{"formula": "GaInY2N4", "sg": "P2/m", "xc": "DFT (PBEsol)", "remark": "doubtful", "hole effective mass (harmonic mean over directions) [m_e]": 0.777}
{"formula": "CaSrSn2O6", "sg": "Pmm2", "xc": "DFT (PBE)", "remark": "doubtful", "hole effective mass (harmonic mean over directions) [m_e]": 1.460}
{"formula": "CrWFe2Ga4Ge4", "sg": "I-42m", "xc": "r2SCAN meta-GGA", "net magnetic moment μ [Bohr magnetons per atom]": 0.48}
{"formula": "TiN (titanium mononitride)", "case": "biaxially strained by +3% in the (110) plane", "xc": "MEAM (force field)", "atomic volume [Å³ per atom]": 9.9, "experiment": "unstrained TiN (Fm-3m): volume 9.51 Å³/atom (diffraction)"}
{"formula": "CuAu-ordered Ga0.5Al0.5As", "xc": "r²SCAN+D4", "average electron effective mass [m_e]": 0.16}
{"formula": "InBAlAs3", "sg": "Cm", "xc": "r2SCAN meta-GGA", "⟨dNN⟩ (B site, 4-fold coordination) [angstrom]": 2.161}
{"formula": "Ge3C", "sg": "P-3m1", "xc": "PW91", "DOS within ~0.2 eV of EF [states/eV per atom]": 0.100}
{"formula": "SnSi3O8", "sg": "P3", "xc": "DFT (PBEsol)", "remark": "doubtful", "hole effective mass (harmonic mean over directions) [m_e]": 2.401}
{"formula": "Co2ZnSn", "sg": "P4/mmm", "case": "AFM, alternating (100) planes", "xc": "DFT (PBEsol)", "net magnetic moment μ [Bohr magnetons per atom]": 0.00}
{"formula": "rhombohedral antimony", "sg": "R-3m", "case": "external pressure of 4 GPa", "xc": "LDA+SOC", "theoretical electronic band gap [eV]": 0.00, "experiment": "Sb (amorphous) at ambient pressure: band gap 0.1 eV"}
{"formula": "HfMnPb2Si2", "sg": "C2/m", "xc": "SCAN", "net magnetic moment μ [Bohr magnetons per atom]": 0.63}
{"formula": "SbSeS", "sg": "C2/m", "xc": "vdW-DF-C09", "remark": "doubtful", "hole effective mass (harmonic mean over directions) [m_e]": 0.339}
{"formula": "rock-salt lead(II) telluride", "sg": "Fm-3m", "xc": "DFT (PBEsol)", "atomic volume [Å³ per atom]": 33.2, "experiment": "volume 33.36 Å³/atom (120 K, diffraction)"}
{"formula": "In5N2Sb3", "sg": "R3m", "xc": "DFT (PBEsol)", "E_f [eV atom⁻¹]": 0.28}
{"formula": "TiSi (titanium monosilicide)", "sg": "Cmmm", "case": "biaxially strained by +2.25% in the (001) plane", "xc": "RPBE", "remark": "without LO-TO splitting", "highest Γ-point phonon frequency [cm⁻¹]": 339}
{"formula": "V4Co4N", "sg": "Imm2", "case": "-2% [010] uniaxial strain", "xc": "DFT (PBEsol)", "DOS within ~0.2 eV of EF [states/eV per atom]": 1.198, "degree of spin polarisation around EF [%]": -9.45, "highest spin moment of any atom [μB]": 0.361, "elastic strain energy [meV/atom]": 1.462, "uniaxial stress σ (positive in tension) [GPa]": -2.164}
{"formula": "SrAl2TiO6", "sg": "R32", "xc": "DFT-LDA", "remark": "doubtful: it includes the strain energy of another functional's geometry", "E_f [eV atom⁻¹]": -3.25}
{"formula": "In3Ga2AlP6", "sg": "P3m1", "xc": "DFT (PBEsol)", "E_f [eV atom⁻¹]": -0.30}
{"formula": "L21 Ru2MnSn", "xc": "MACE-MPA-0 (machine-learned potential)", "remark": "not the ground state", "Hill shear modulus [GPa]": 95.68, "VRH Young's modulus [GPa]": 248.5, "elastic stiffness c11 [GPa]": 304.7, "elastic stiffness c12 [GPa]": 156.1, "elastic stiffness c44 [GPa]": 113.3, "ν (Hill average)": 0.299}
{"formula": "Sr2TiSnO6", "sg": "P4mm", "case": "+2.25% biaxial strain in the (001) plane", "xc": "DFT (PBE)", "average electron effective mass [m_e]": 0.53}
{"formula": "Rh2CoPtAl4", "sg": "P4/mmm", "xc": "DFT (PBEsol)", "DOS within ~0.2 eV of EF [states/eV per atom]": 0.500, "degree of spin polarisation around EF [%]": 7.35, "highest spin moment of any atom [μB]": 0.436}
{"formula": "NaVO2", "sg": "C2/m", "xc": "DFT (PBE)", "atomic volume [Å³ per atom]": 10.4}
{"formula": "CoNi2Cu", "sg": "P3m1", "xc": "MACE-MPA-0 (machine-learned potential)", "lowest optical phonon frequency at Γ (imaginary shown as negative) [cm⁻¹]": 84.92}
{"formula": "LaPd2Ga3", "sg": "P6/mmm", "xc": "DFT (PBE)", "DOS within ~0.2 eV of EF [states/eV per atom]": 0.429}
{"formula": "Nb3W3C2N4", "sg": "Cm", "case": "biaxially strained by +2.25% in the (001) plane", "xc": "optB88-vdW", "DOS within ~0.4 eV of EF [states/eV per atom]": 0.188}
{"formula": "Pd2Ni2SiGe3", "sg": "Pm", "case": "+3% [100] uniaxial strain", "xc": "r2SCAN meta-GGA", "atomic volume [Å³ per atom]": 14.5}
{"formula": "LaYAl2O6", "sg": "Imm2", "xc": "SevenNet-0 (machine-learned potential)", "atomic volume [Å³ per atom]": 10.8}
{"formula": "gamma-TiCu", "xc": "PET-OMat-S (machine-learned potential)", "atomic volume [Å³ per atom]": 14.3, "experiment": "volume 14.22 Å³/atom (diffraction)"}
{"formula": "Lu4Ti3O12", "sg": "R-3", "xc": "PW91", "remark": "doubtful: it includes the strain energy of another functional's geometry", "E_f [eV atom⁻¹]": -3.42}
{"formula": "Ag3Cu3Sn2", "sg": "Pmm2", "xc": "PET-MAD-S 1.6 (machine-learned potential)", "atomic volume [Å³ per atom]": 16.5}
{"formula": "Sb2SSeI2", "sg": "Pmn21", "case": "-2.4% [010] uniaxial strain", "xc": "PBE+D3(BJ)", "maximum first-shell bond length around sulfur [angstrom]": 2.693, "mean strain normal to the load axis [%]": 0.609}
{"formula": "Sn4S5Se3", "sg": "Cm", "xc": "DFT (PBEsol)", "remark": "doubtful", "hole effective mass (harmonic mean over directions) [m_e]": 0.788}